Simulation summary

crystal & space group & system & method & remark & computed smallest direct gap [eV] & expt. \\
\hline
Ru-In compound RuIn$_{3}$ & P4$_{2}$/mnm, no. 136 & ε_[110] = +3%, uniaxial & HSE06@PBE & - & 0.921 & - \\
scandium indium aluminum nitride Sc$_{2}$In$_{3}$AlN$_{6}$ & Cm, no. 8 & - & LDA (VWN) & - & 1.263 & - \\
ordered ZnSe$_{0.5}$Te$_{0.5}$ & P3m1, no. 156 & shear strain of +3% between the [1$\bar{1}$00] and [0001] directions & WC & - & 0.428 & unstrained ZnSe0.5Te0.5 (alloy, F-43m): band gap 2.12 eV \\
In2GaAlO6 & P-6m2 & +1.5% uniaxial strain along [11-20] & LDA & - & 2.318 & - \\
Al$_{6}$P$_{5}$As & C222, no. 21 & - & HSE06@PBE & - & 2.231 & - \\
AgScF4 & P4/mmm & at 4 GPa & r2SCANh & - & 3.973 & - \\
ordered Ge$_{0.5}$Si$_{2.5}$N$_{4}$ & R$\bar{3}$m, no. 166 & under an applied pressure of 12 GPa & HSE06@PBE & - & 3.902 & - \\
ordered LiTa$_{0.5}$Nb$_{0.5}$O$_{3}$ & R3, no. 146 & -2.25% equibiaxial strain in (11$\bar{2}$0) & HSE06@PBE & - & 5.573 & - \\
tritin tetranitride & I$\bar{4}$3d, no. 220 & - & RPBE & - & 0.298 & Sn3N4 (Fd-3m): band gap 1.6 eV (powder, soft X-ray absorption and emission spectroscopy) \\
yttrium gallium aluminum oxide YGaAl$_{2}$O$_{6}$ & R32, no. 155 & - & HSE06@PBE & - & 4.388 & - \\
barium silver arsenide BaAgAs & P6$_{3}$/mmc, no. 194 & - & PBE & doubtful: the gap is so narrow that the bands may be crossed or inverted & 0.055 & - \\
wurtzite aluminium nitride & - & - & rVV10 & - & 4.028 & band gap 6.28 eV (wurtzite, 300 K) \\
In5P4As & I-4m2 & +1.5% biaxial strain in the (001) plane & PBE & doubtful: the gap is so narrow that the bands may be crossed or inverted & 0.069 & - \\
InAlO3 & R3 & on the lattice of ScAlO3 & PBEsol & - & 2.796 & - \\
ordered In$_{0.5}$Ga$_{0.5}$Se & - & 2D sheet, isotropic in-plane strain of +1.5% & PBE0@PBE & - & 2.693 & - \\
ordered BaZr$_{0.5}$Ti$_{0.5}$O$_{3}$ & P4/mmm, no. 123 & +1.6% strain along the [110] axis, no transverse cell relaxation & LAK & - & 2.500 & - \\
Li$_{2}$GeMoO$_{6}$ & R$\bar{3}$, no. 148 & - & PBEsol & - & 2.572 & - \\
ordered Mg$_{0.25}$Zn$_{0.75}$O & P3m1, no. 156 & ε_[0001] = -1%, uniaxial & PBE+D4 & - & 1.145 & Mg0.25Zn0.75O (alloy, wurtzite, P63mc): band gap 3.8 eV (film, 300 K, optical absorption) \\
ordered Na$_{0.5}$Li$_{0.5}$NbO$_{3}$ & R3, no. 146 & - & mBJ & - & 3.917 & - \\
CdLi$_{2}$SiTe$_{4}$ & I$\bar{4}$, no. 82 & - & PBE & - & 1.730 & - \\
ordered InSe$_{0.5}$S$_{0.5}$ & P3m1, no. 156 & under an applied pressure of 3 GPa & PBE+D3(BJ) & - & 0.618 & - \\
rutile tin(IV) oxide & P4$_{2}$/mnm, no. 136 & - & LDA & - & 1.304 & band gap 3.8 eV (rutile, powder, UV-vis-NIR diffuse reflectance) \\
zinc blende tin monocarbide & - & - & PBE+rVV10L & - & 0.614 & - \\
Ga$_{2}$Al$_{2}$SiO$_{8}$ & C2/m, no. 12 & - & HSE06@PBE & - & 5.078 & - \\
hexagonal Ge$_{2}$Bi$_{2}$Te$_{5}$ & P$\bar{3}$m1, no. 164 & biaxially strained by -1.5% in the (0001) plane, cell otherwise fixed & HSE06@PBE & - & 0.922 & - \\
ZrSSe & - & 2D sheet & HSE06 & - & 1.376 & - \\
ordered In$_{0.75}$Ga$_{0.25}$P & P$\bar{4}$3m, no. 215 & cell parameters taken from In$_{3}$GaAs$_{4}$ & PBE0 & - & 1.710 & In0.75Ga0.25P (P63mc): band gap 1.6 eV (nanostructure, 10 K, photoluminescence assigned to band-to-band emission) \\
strontium zirconium trioxide & P4/mbm, no. 127 & - & PBE0@PBE & - & 6.074 & - \\
indium aluminum antimonide In$_{5}$AlSb$_{6}$ & P3m1, no. 156 & cell parameters taken from Ga$_{5}$AlSb$_{6}$ & HSE06 & - & 1.287 & - \\
zirconium(IV) silicate & P$\bar{4}$2$_{1}$m, no. 113 & - & PBE & - & 2.754 & - \\
NaAsF6 & Fm-3m & - & PBE0@PBE & - & 8.498 & - \\
strontium hafnium tin oxide Sr$_{2}$HfSnO$_{6}$ & Fm$\bar{3}$m, no. 225 & - & RPBE & - & 4.219 & - \\